DFT results

Within SevenNet-l3i5 (machine-learned potential), tetragonal Cu₂CaSrO₄ (P4/mmm) is found to have a Hill-averaged shear modulus GH of 59.84 GPa, a Young's modulus (Voigt–Reuss–Hill average) of 152.8 GPa, a C11 of 250.6 GPa, a C12 of 135.7 GPa, a C13 of 35.20 GPa and a C33 of 169.7 GPa.
rhombohedral Al₃In₂As₅ (R3m) (under biaxial strain of +3% in the (0001) plane, other dimensions fixed) was studied in LAK, where its directional harmonic mean hole mass ⟨1/mh*⟩⁻¹ equals 0.196 m_0, its strain energy per atom equals 21.22 meV atom⁻¹ and its average of the two in-plane principal stresses (tension taken as positive) equals 4.153 GPa.
Nb6SiC2N3 (Amm2) (+1.6% uniaxial strain along [001]) was studied in r²SCAN, where its d_max from C to its first coordination shell equals 2.288 Å and its mean lateral strain ε_lat equals -0.365 %.
Within PBE, CdHgBe2S4 (P3m1) is found to have a density of 4.792 g cm⁻³, a nearest-neighbor distance averaged over all atoms of 2.222 Å, a unit cell dimension a of 3.770 Å, a lattice constant c of 12.93 Å and a mean distance between the beryllium site and the 4 closest atoms of 2.216 Å.
Within r²SCAN, rhombohedral In₂NAs (R3m) is found to have a cell volume per atom of 21.5 Å³/atom.
Within PBEsol, rhombohedral Ge₂SnN₄ (R3m) is found to have an effective mass of electrons of 0.12 m_0.
Within rev-vdW-DF2, L11 NiCu (R-3m) (-1.6% uniaxial strain along [1-100]) (remark: doubtful) is found to have a DOS within ~0.2 eV of EF of 0.776 states/eV per atom.
Within PET-OMat-S (machine-learned potential), LaSn2Pb (P4/mmm) is found to have a ΔHf of -0.53 eV per atom.
Experimentally, unstrained PtSi (Pnma) has a volume of 14.79 Å³/atom (diffraction). MnP-type platinum silicide ((001) biaxial strain, ε = -2%) was studied in PBEsol, where its cell volume per atom equals 14.6 Å³/atom.
tetragonal AlYN₂ (P4̄m2) was studied in PBEsol, where its density equals 4.309 g cm⁻³, its nearest-neighbor distance averaged over all atoms equals 2.025 Å, its unit cell dimension a equals 3.405 Å, its lattice constant c equals 4.783 Å and its mean distance between the yttrium site and the 4 closest atoms equals 2.214 Å.
Within PBE, hexagonal Mg₃N (P6₃22) is found to have a DOS within ~0.2 eV of EF of 0.424 states/eV per atom.
Within SevenNet-0 (machine-learned potential), monoclinic MoW₂Ta (P2/m) (under uniaxial strain of +2% in the [010] direction) is found to have a cell volume per atom of 16.7 Å³/atom.
Nb3ReS4Se4 (P3m1) was studied in r²SCAN (remark: doubtful: it includes the strain energy of another functional's geometry), where its ΔHf equals -0.84 eV per atom.
Within PBEsol, Co2AuNiAs2 (P-62m) (remark: doubtful: it includes the strain energy of another functional's geometry) is found to have a ΔHf of 0.15 eV per atom.
When VO2 (P42/mnm) is measured, the volume is 9.77 Å³/atom (diffraction). Within PBEsol, rutile vanadium dioxide (P4₂/mnm) is found to have a cell volume per atom of 9.6 Å³/atom.
Within PBE, orthorhombic FeZrH₂ (Cmcm) is found to have a ΔHf of -0.26 eV per atom.